formula, symmetry, system, functional, computed band gap [eV], measured
zinc-blende aluminum monophosphide, "F-43m, #216", -, GW (G₀W₀@PBE), 2.3, band gap = 2.45 eV (300 K)
gallium monoarsenide, -, at 4 GPa, HSE06@PBE, 1.7, "GaAs (cubic, F-43m) at ambient pressure: band gap = 1.42 eV (direct)"
rock-salt BaSe, Fm-3m, "+2% biaxial strain in the (001) plane, other dimensions held", GW (G₀W₀@PBE), 3.1, "unstrained BaSe (NaCl type, Fm-3m): band gap = 3.42 eV (single crystal, 2 K, indirect, X conduction band to Γ valence band)"
perovskite potassium trifluoromagnesate, -, at 9 GPa, GW (G₀W₀@PBE), 12.3, -
zinc-blende boron monoarsenide, -, +3% uniaxial strain along [111], HSE06@PBE, 1.7, unstrained BAs (F-43m): band gap = 1.8 eV (approximate value)
L21 TiAu2In, -, -, DFT-LDA, 0.0, -
SiSn, "Imm2, #44", -, DFT-LDA, 0.0, -
InB3N4, P-43m, +0.75% biaxial strain in the (001) plane, r²SCAN, 3.7, -
ScGaN2, P3m1, -, GW (G₀W₀@PBE), 2.9, -
c-boron nitride, -, at 8 GPa, GW (G₀W₀@PBEsol), 6.1, "BN (zinc blende, F-43m) at ambient pressure: band gap = 6.36 eV (8 K, luminescence excitation spectroscopy)"
BeZn2S3, "P3m1, #156", +1% biaxial strain in the (10-10) plane, GLLB-SC, 4.4, -
WGeSi, "I4mm, #107", -, revPBE, 0.0, -
GaAlAs2, "P-4m2, #115", -, HSE06@PBE, 1.9, -
half-Heusler YNiSb, -, "+3% uniaxial strain along [001], other dimensions held", GW (G₀W₀@PBE), 0.8, -
AlSb, F-43m, "+3% uniaxial strain along [110], other dimensions held", HSEsol, 1.6, unstrained AlSb (F-43m): band gap = 1.6 eV
L12 TiRh3, -, on the lattice of HfRh3, WC, 0.0, "unstrained TiRh3 (Pm-3m): band gap = 0 eV (a metal, no gap)"
antifluorite dipotassium selenide, -, -, GGA-PBEsol, 2.1, -
beta-cristobalite-type GeO2, I-42d, -, PBE0@PBE, 6.5, "GeO2 (rutile, P42/mnm): band gap = 4.6 eV"
wurtzite boron monophosphide, -, +1.6% biaxial strain in the (11-20) plane, GW (G₀W₀@PBE), 1.7, unstrained BP (F-43m): band gap = 2.0 eV (298 K)
K4CdAs2, "R-3m, #166", -, PBE0@PBE, 1.9, -
rock-salt BaS, Fm-3m, -, HSE06@PBE, 3.0, "band gap = 3.78 eV (rock salt, indirect)"
3C-SiC, F-43m, -, GW (G₀W₀@PBE), 2.2, band gap = 2.4 eV (beta)
W3Si, "Pm-3n, #223", on the lattice of Cr3Si, r²SCAN, 0.0, "unstrained W3Si (A15, Pm-3n): band gap = 0 eV (a metal, no gap)"
VNbCS, R3m, -, r²SCAN, 0.0, -